Compound, Symmetry, System, Theory, Remark, Result, experiment
LaFe2Si, R-3m, -, HSE06 hybrid DFT, -, DOS near E_F (about ±0.2 eV) 0.571 states/eV per atom; spin polarisation of the electronic states near the Fermi level -51.95 %; largest local magnetic moment (spin contribution) 2.803 Bohr magnetons, -
ScIn2N3 (scandium indium nitride), P-3m1, -1.5% (0001) biaxial strain, PBEsol0, -, computed direct band gap 2.929 eV, -
intermetallic LuY2Cu, P4/mmm, -, SevenNet-0 (machine-learned potential), -, mean atomic volume 26.5 Å^3/atom, -
In2S2Se, I41md, -, DFT (PBEsol), -, m_e* 0.25 mₑ, -
intermetallic Zr6PdIn, Pm-3, -, WC, -, computed electronic band gap 0.00 eV, -
RbMg4P2As, P4/mmm, uniaxial [100] strain of +3.6%, PET-OMat-S+D3(BJ) (machine-learned potential), -, lowest zone-center optical phonon frequency (negative if imaginary) 42.22 cm⁻¹, -
MgHgO2, R-3m, -, DFT-LDA, without LO-TO splitting, highest optical phonon frequency at Γ 684 cm⁻¹, -
Sr2Cu2CoO2S2, I4/mmm, -, r2SCAN meta-GGA, "doubtful: the run may have ended in a false, metastable or unconverged electronic or spin state; without LO-TO splitting", highest optical phonon frequency at Γ 561 cm⁻¹, -
intermetallic TiRh3, Pm-3m, -, HSE06 hybrid DFT, -, mean atomic volume 13.7 Å^3/atom, volume 13.96 Å³/atom (diffraction)
SrMoO4 (strontium molybdenum oxide), I41/amd, -, DFT (PBEsol), -, computed direct band gap 3.913 eV, -
ordered AgInSe0.5S1.5, C2, +1% (001) biaxial strain, HSE06 hybrid DFT, -, mean atomic volume 25.8 Å^3/atom, -
Ga4AlBN6, R3, under 2 GPa, HSE06 hybrid DFT, -, volume change -0.889 %, -
La2AgP2O, C2/m, -, MACE-MPA-0 (machine-learned potential), -, lowest zone-center optical phonon frequency (negative if imaginary) 40.67 cm⁻¹, -
KSeO2F, P21/m, uniaxial [100] strain of +1.6%, HSE06 hybrid DFT, -, maximum first-shell Se–neighbour separation r_max 1.633 Å; average transverse strain -0.406 %, -
GaAsS4, I-4, under 3 GPa, r2SCAN0, -, computed electronic band gap 3.41 eV, -
ordered AgInTe0.5Se1.5, C2, -, HSE06 hybrid DFT, -, computed electronic band gap 0.95 eV, -
intermetallic TaMoIr2, Pmmm, -, MACE-MPA-0 (machine-learned potential), -, enthalpy of formation -0.43 eV/atom, -
IrO2 (iridium oxide), P42/mnm, uniaxial [100] strain of -1%, r2SCAN meta-GGA, -, electron-phonon interaction constant lambda 0.166; conduction-electron mean free path at 300 K 15.58 nm, -
CaMgAgAuCd, C2221, -, DFT (PBEsol), -, lowest zone-center optical phonon frequency (negative if imaginary) 25.77 cm⁻¹, -
ordered Sr0.5Ca0.5AuSb, Cm, -, DFT (PBEsol), -, DOS near E_F (about ±0.4 eV) 0.306 states/eV per atom; highest phonon frequency at q = 0 for the cell used in the calculation 185.3 cm⁻¹, -
Cd3ZnSe4, P-43m, -, rev-vdW-DF2, -, computed electronic band gap 0.48 eV, -
CaNa2SiSTe3, Cm, -, HSE06 hybrid DFT, -, mean atomic volume 28.8 Å^3/atom, -
ordered AuBr0.5I0.5, P-421m, -, r2SCAN-L, doubtful, m_e* 0.57 mₑ, -
LaScO3, R-3, on the lattice of LaLuO3, r2SCAN meta-GGA, without LO-TO splitting, highest optical phonon frequency at Γ 541 cm⁻¹, -